Simulation summary

DFT-HSE06 run on FeCo2AlC (No. 123), +2% biaxial strain in the (100) plane, other dimensions held (remark: doubtful: the reference from which the result counts may be unsound) finished: lowest zone-centre optic mode frequency (negative when imaginary) = -75.62 cm-1
DFT-PBEsol run on Ra2Mg4Se3S3 (No. 5) finished: hole effective mass m_h* harmonically averaged over directions = 0.400 m_e, Hill-averaged shear modulus G_H = 28.14 GPa, Young's modulus E in the Hill approximation = 71.51 GPa, maximum zone-centre vibrational frequency of the computational cell = 309.6 cm-1, alloy formation enthalpy from the Immm parent compounds RaMg2S3 and RaMg2Se3 = -0.800 meV per atom, Poisson's ratio from the Hill-averaged bulk and shear moduli = 0.271
DFT-PBEsol run on Mo3WN2 (Pmm2), -1% uniaxial strain along [001] finished: average volume per atom = 12 Å3/atom
optB88-vdW run on Y3LiAl3Ge2 (No. 189) finished: average volume per atom = 20 Å3/atom
r2SCAN+D3(BJ) run on TaPt2SSe5 (P3m1), +0.8% biaxial strain in the (0001) plane finished: average volume per atom = 22 Å3/atom
DFT-HSE06 run on LaAuZnAl2 (I-4m2) (remark: without LO-TO splitting) finished: highest-frequency Γ mode without LO–TO splitting = 356 cm-1
DFT-r2SCAN run on MoPt2-type WPt2, +2% biaxial strain in the (001) plane finished: lowest zone-centre optic mode frequency (negative when imaginary) = 99.49 cm-1
DFT-PBEsol run on CsRb2BiF6 (No. 146), +1% biaxial strain in the (0001) plane finished: energy relative to the unstrained structure = 0.644 meV per atom, half-trace of the in-plane stress tensor (compression negative) = 0.446 GPa
HISS run on Hf3Mn2In (Cmmm) (remark: doubtful: a missing or small moment may come from starting with too little spin, or none) finished: density of states within about 0.2 eV of the Fermi energy = 0.487 states/eV per atom
r2SCAN+SOC run on TaCr2 (No. 227), +2.25% biaxial strain in the (111) plane, other dimensions held finished: density of states within about 0.2 eV of the Fermi energy = 0.906 states/eV per atom, energy relative to the unstrained structure = 23.66 meV per atom, half-trace of the in-plane stress tensor (compression negative) = 11.76 GPa
r2SCAN+rVV10 run on ordered Ga0.625Sc0.375N (No. 156), on the lattice of Ga5Al3N8 finished: calculated smallest direct gap = 3.409 eV
DFT-PBEsol run on SnGe4C (No. 119), +1.5% biaxial strain in the (001) plane, other dimensions held finished: calculated band gap E_g = 0.0 eV
DFT-PBEsol run on BaAuGa3 (No. 107) finished: bulk elastic modulus = 65 GPa
DFT-PBEsol run on rock salt InSe, +1.5% biaxial strain in the (001) plane (remark: doubtful: the k-mesh, or the interpolation on it, may be too coarse; without LO-TO splitting) finished: highest-frequency Γ mode without LO–TO splitting = 121 cm-1; vs measured: unstrained InSe (γ (3R), R3m): highest zone-centre phonon 225 cm⁻¹ (single crystal, A1 nonpolar mode, Raman scattering)
G0W0+BSE run on Rb4HCl2Br (P2/m), +1% uniaxial strain along [100], other dimensions held finished: binding energy E_b of the lowest-energy direct exciton = 1.411 eV, lowest bright exciton energy = 5.109 eV, n at 589 nm including e–h interaction = 1.622
BEEF-vdW run on Al2S2Se (No. 44) finished: electron effective mass = 0.43 m_e
DFT-HSE06 run on KSrP (F-43m) (remark: doubtful: it includes the strain energy of another functional's geometry) finished: formation energy from the elements = -0.7 eV per atom
DFT-r2SCAN run on CdZn3Hg2S5Se (Cm), +3.6% biaxial strain in the (001) plane finished: energy relative to the unstrained structure = 20.26 meV per atom, half-trace of the in-plane stress tensor (compression negative) = 3.837 GPa
HSE12s run on Cu2MgSiS4 (Pc) finished: electron effective mass = 0.26 m_e
DD-RSH-CAM run on ordered In0.5Al0.5N (No. 160) finished: calculated band gap E_g = 2.1 eV; vs measured: In0.5Al0.5N (alloy, wurtzite, P63mc): optical gap 2.56 eV (film, sputtered on sapphire, degenerate n-type 10^20-10^21 cm-3, Burstein-Moss shifted)
r2SCAN+D3(BJ)-ATM run on SrTiSi2O7 (Cmcm), +1.5% uniaxial strain along [001] (remark: without LO-TO splitting) finished: highest-frequency Γ mode without LO–TO splitting = 1256 cm-1
GFN1-xTB (tight binding) run on anatase TiO2 (I41/amd) finished: average volume per atom = 10 Å3/atom; vs measured: volume 11.36 Å³/atom (diffraction)
MACE-MPA-0 (machine-learned potential) run on TiTaMnNi (No. 216) (remark: without LO-TO splitting) finished: highest-frequency Γ mode without LO–TO splitting = 225 cm-1
DFT-HSE06 run on CsScO2 (No. 129), on the lattice of RbScO2 finished: calculated band gap E_g = 4.9 eV